Calculated properties

1. MoN3Nb2 (space group P-6m2, No. 187): HISS density of states within about 0.4 eV of the Fermi energy 0.315 states/eV per atom
2. ordered Sc0.5Ga0.25Al0.25N (space group Pm, No. 6), neutral N monovacancy (VN) (next to 1 Al, 2 Ga and 1 Sc), 32-atom cell: DD-r2SCANH theoretical largest spacing between adjacent energy levels near the Fermi level 1.348 eV, theoretical energy of the lowest unoccupied state relative to the highest occupied state 0.961 eV, net spin magnetisation per cell 1 μB, maximum site-projected spin moment 0.090 μB
3. ytterbium fluoride (YbF3), slab model of the (010) surface, about 10 Å thick, with H for the outermost F: DFT-PBEsol (remark: 4f levels left out) ionization energy 6.79 eV
4. HfTiTa2Si2 (space group Fmm2): DFT-r2SCAN density of states within about 0.4 eV of the Fermi energy 0.491 states/eV per atom, E_mix (ref. TiTaSi and HfTaSi, both I4/mmm) 10.01 meV/atom
5. BeMnSe2 (space group P-4m2, No. 115): WC magnetic moment per atom 1.25 μB per atom
6. Ca3Ir2Si4 (space group C2/m, No. 12), Ta-on-Ca substitution (TaCa) (8-fold site), 1 in 9: PET-OMAD-S (machine-learned potential) ΔE_sub 1.68 eV
7. ordered In0.125Ga0.875Sb (space group Cm, No. 8), As-on-Sb substitution (AsSb) (site 8 of 8), 1 in 24: vdW-DF (remark: doubtful: it includes the strain energy of another functional's geometry) ΔE_sub -0.19 eV
8. ordered Cd0.5Zn0.5S0.125Se0.875 (space group Pm, No. 6), Hg-on-Cd substitution (HgCd) (site 4 of 4), 1 in 8: DFT-PBEsol ΔE_sub 0.76 eV
9. AgIrScZr(110) slab (space group F-43m, No. 216), 9.3 Å film: optB88-vdW density of states within about 0.2 eV of the Fermi energy 0.841 states/eV per atom
10. AuBiO2, slab model of the (001) surface, about 12 Å thick (on the ordered crystal's own axes): PBEsol+D3(BJ) ionization energy 4.65 eV
11. Nb3Rh (space group Pm-3n, No. 223), Pb-on-Rh substitution (PbRh), 1 in 8: vdW-DF-cx density of states within about 0.4 eV of the Fermi energy 0.976 states/eV per atom
12. yttrium oxytelluride (Y2O2Te) (space group I4/mmm, No. 139), neutral interstitial H (H_i), 25-atom cell, from the pure elements: r2SCAN+D3(BJ)-ATM formation enthalpy 1.38 eV
13. ordered Sr3As0.5P1.5 (space group Cm, No. 8): PET-OMAD-S (machine-learned potential) ΔHf -1.07 eV atom⁻¹
14. BiO4Pd2 (space group P-1, No. 2), Pb-on-Pd substitution (PbPd) (site 3 of 4), 1 in 8: DFT-r2SCAN length of lattice vector a 5.685 Å, length of lattice vector b 6.264 Å, lattice parameter c 6.672 Å, mean distance between the dopant and its 4 nearest neighbours 2.415 Å, ΔV/V (per-atom volumes) 4.616 %
15. magnesium orthogermanate (Mg2GeO4) (space group Fddd, No. 70), neutral Mg monovacancy (VMg), 28-atom cell: DFT-PBEsol theoretical largest spacing between adjacent energy levels near the Fermi level 3.229 eV, theoretical energy of the lowest unoccupied state relative to the highest occupied state 0.000 eV [expt.: Mg2GeO4 (spinel, Fd-3m): optical gap = 5.1 eV (film, spectroscopic ellipsometry)]
16. Pd13Pt2 (space group P-1, No. 2), neutral Pd monovacancy (VPd) (site 1 of 7), 30-atom cell, Pd-rich: MACE-MPA-0 (machine-learned potential) formation enthalpy 1.21 eV
17. AgInSn (space group F-43m, No. 216): DFT-r2SCAN density of states within about 0.2 eV of the Fermi energy 0.378 states/eV per atom, average band velocity magnitude at EF 12.06 10⁵ m/s
18. triiron aluminide (Fe3Al) (space group P4/mmm, No. 123), Ru-on-Fe substitution (RuFe) (next to 2 Al and 12 Fe), 1 in 24: DFT-PBEsol density of states within about 0.4 eV of the Fermi energy 1.125 states/eV per atom, spin polarization P close to the Fermi level -12.49 %, net spin magnetisation per cell 44.69 μB, maximum site-projected spin moment 2.358 μB
19. Y4Zn3In (space group R-3m), Pb substituting for In, 1 in 4: DFT-r2SCAN density of states within about 0.4 eV of the Fermi energy 0.667 states/eV per atom
20. B2 AgSc (space group Pm-3m, No. 221): PET-OMat-S (machine-learned potential) volume 20.3 Å3/atom [expt.: volume = 19.86 Å³/atom (diffraction)]
21. chalcopyrite CuAlSe2 (space group I-42d), P substituting for Cu, 1 in 10: DFT-r2SCAN ΔE_sub 3.05 eV
22. S5Se5Sn4Ti, Bi-on-S substitution (BiS) (site 1 of 5) in a sheet, 1 in 10: DFT (LDA) (remark: doubtful) net spin magnetisation per cell 0.074 μB, maximum site-projected spin moment 0.027 μB
23. AcNaPb2S4(100) slab (space group I4/mmm, No. 139), 14.8 Å film: HSEsol theoretical energy gap 1.58 eV
24. Hg2ZnSe3 (space group P3m1), (11-20) surface, 8.4 Å film: DFT-HSE06 theoretical energy gap 1.66 eV
25. CaH4SeO6 (space group C2/c), neutral H vacancy (site 1 of 2), 24-atom cell, from the pure elements: DFT-r2SCAN formation enthalpy 3.19 eV
26. A15 V3Pd (space group Pm-3n), Ga substituting for Pd, 25% Ga: DFT-HSE06 density of states within about 0.4 eV of the Fermi energy 0.692 states/eV per atom
27. CoGaHfNi (space group F-43m, No. 216): PET-OMat-S (machine-learned potential) (remark: without LO-TO splitting) top zone-centre optical mode 198 cm⁻¹
28. NbP3Ta2(10-10) slab (space group R32, No. 155), 9.9 Å film: DFT-PBEsol (remark: doubtful: the average over energy may be far from the value at the Fermi level itself, and can even change the other way) density of states within about 0.2 eV of the Fermi energy 0.495 states/eV per atom
29. C8Mg7N16Y (space group C2/m, No. 12), close pair: DFT-r2SCAN (remark: doubtful) binding energy Eb of the defect pair (negative for attraction) -0.587 eV
30. ClCuSe2 (space group P21/c, No. 14), nanosheet, 2 layers: rVV10 electron affinity χ 5.15 eV
31. bismuth indate (BiInO3) (space group Pnma, No. 62), (001) face, 5.6 Å film: DFT-PBEsol electron affinity χ 2.99 eV
32. SZr2(11-20) slab (space group P-3m1, No. 164), 7.0 Å film: DFT-HSE06 vacuum work function 3.29 eV